DFT results

1. Sn4NiAu in P4/mmm, no. 123: AM05 volume 22.2 Å^3/atom
2. Li2Sc2Se3Te in C2: PET-MAD-S 1.6 (machine-learned potential) compression modulus 29 GPa
3. Fe2MnGe in Fm-3m, no. 225: DFT-PBEsol near-Fermi-level density of states (DOS, window half-width ≈ 0.2 eV) 1.010 states/eV per atom, mean magnitude of the group velocity on the Fermi surface 1.406 10⁵ m/s, spin polarization near the Fermi level 94.65 %, max. atomic spin moment m_s 2.519 μB
4. AlZnAgSc in F-43m, no. 216, +3% biaxial strain in the (001) plane: DFT (LDA) (remark: doubtful: the average over energy may be far from the value at the Fermi level itself, and can even change the other way) near-Fermi-level density of states (DOS, window half-width ≈ 0.2 eV) 0.319 states/eV per atom
5. GaIn3TeSe2S in Cm, no. 8: r²SCAN+D3(BJ) mean In–neighbor distance (4 nearest neighbors) 2.689 Å, mean Ga–neighbor distance (4 nearest neighbors) 2.499 Å
6. NiPt5 in P4/mmm, no. 123: AM05 volume 14.2 Å^3/atom
7. Al3BP3As in Pmm2, no. 25, +1.5% biaxial strain in the (001) plane: DFT (r2SCAN) (remark: without LO-TO splitting) top zone-centre optical mode 623 cm⁻¹
8. RbIF in I4/mmm, no. 139: hybrid DFT (HSE06) softest optical mode frequency at q = 0 (negative if unstable) 41.17 cm⁻¹
9. Pd8SiGe3 in I4mm, no. 107: r²SCAN+SOC near-Fermi-level density of states (DOS, window half-width ≈ 0.4 eV) 0.194 states/eV per atom, energy relative to the composition-weighted average of Pd2Si and Pd2Ge in their P4/nmm forms 1.948 meV per atom
10. InBSb2 in P-4m2, no. 115, +2% uniaxial strain along [100]: hybrid DFT (HSE06) energy difference ΔE with respect to the unstrained lattice 2.975 meV per atom, axial stress under uniaxial loading (tensile positive) 1.828 GPa
11. PbSb2O6 in C2/m, no. 12: DFT (r2SCAN) (remark: without LO-TO splitting) top zone-centre optical mode 764 cm⁻¹
12. Pb2P2Te5 in P-3m1, no. 164: sX-LDA calculated bandgap energy 0.27 eV
13. AuNaS2 in Pmmm, no. 47: PET-OMat-S (machine-learned potential) softest optical mode frequency at q = 0 (negative if unstable) 44.88 cm⁻¹
14. SnCdAu2SeTe3 in Cm, no. 8: AM05 volume 31.3 Å^3/atom
15. Sn3S2Se in Cmcm, no. 63: PET-OMAD-S (machine-learned potential) heat of formation -0.45 eV/atom
16. InGa5NPSb4 in Pmm2: hybrid DFT (HSE06) heat of formation -0.17 eV/atom
17. Hf2Ca3O7 in I4/mmm, no. 139: WC m_e* 0.50 m0
18. CsZnAs in P63/mmc: vdW-DF-cx heat of formation -0.51 eV/atom
19. Sn4Cd2Se5Te in P3m1, no. 156: DFT (LDA) near-Fermi-level density of states (DOS, window half-width ≈ 0.4 eV) 0.153 states/eV per atom
20. AlSeCl7 in P1, no. 1, at 4 GPa: r²SCAN+D3(BJ) maximum first-shell bond length around selenium 2.164 Å, volume change -16.30 %
21. In2CdSiO6 in R3, no. 146: EV93 mean clamped-ion dielectric constant 4.277, static refractive index n(0) averaged over directions 2.068, signed birefringence (n_ε − n_ω) -0.054
22. ZnLiP in P63mc, no. 186: optPBE-vdW m_e* 0.14 m0
23. rock salt HfC, +1.5% uniaxial strain along [110], other dimensions held: PET-OMat-S (machine-learned potential) (remark: without LO-TO splitting) top zone-centre optical mode 370 cm⁻¹
24. Sn2S3Te in C2/m, no. 12: optB86b-vdW (remark: doubtful: it includes the strain energy of another functional's geometry) heat of formation -0.40 eV/atom
25. SnGa2Rh2 in P-3m1, no. 164: vdW-DF (remark: without LO-TO splitting) top zone-centre optical mode 214 cm⁻¹
26. cubic perovskite TaLiO3: hybrid DFT (HSE06) calculated bandgap energy 3.81 eV [experiment: TaLiO3 (R3c): band gap = 4.8 eV (powder, UV-vis diffuse reflectance)]
27. RhAgSrH6 in F-43m, no. 216: PET-OMAD-S (machine-learned potential) Voigt–Reuss–Hill shear modulus 20.55 GPa, E_Hill 54.82 GPa, C11 83.19 GPa, C12 40.90 GPa, C44 20.16 GPa, Poisson's ratio (Voigt–Reuss–Hill average) 0.334
28. ZnAuYLa in F-43m, no. 216: DFT-PBEsol near-Fermi-level density of states (DOS, window half-width ≈ 0.2 eV) 0.866 states/eV per atom, mean magnitude of the group velocity on the Fermi surface 3.951 10⁵ m/s
29. Nb2S5 in C2/m, no. 12: DFT (r2SCAN) near-Fermi-level density of states (DOS, window half-width ≈ 0.2 eV) 0.043 states/eV per atom
30. Ga2Pt2SrBa in P-3m1, no. 164: DFT-PBEsol basal-plane ρλ 13.24 10⁻¹⁶ Ω m², out-of-plane (c-axis) ρλ product 38.57 10⁻¹⁶ Ω m², Poisson's ratio (Voigt–Reuss–Hill average) 0.379, polycrystalline longitudinal sound velocity 3.229 km/s, v_t (polycrystal) 1.426 km/s, Debye temperature from elastic wave velocities 165.3 K
31. PbInScCl6 in P312, no. 149, on the lattice of ScInPbBr6: DFT (LDA) softest optical mode frequency at q = 0 (negative if unstable) 20.67 cm⁻¹
32. FeC2 in Immm, no. 71: hybrid DFT (HSE06) calculated bandgap energy 0.00 eV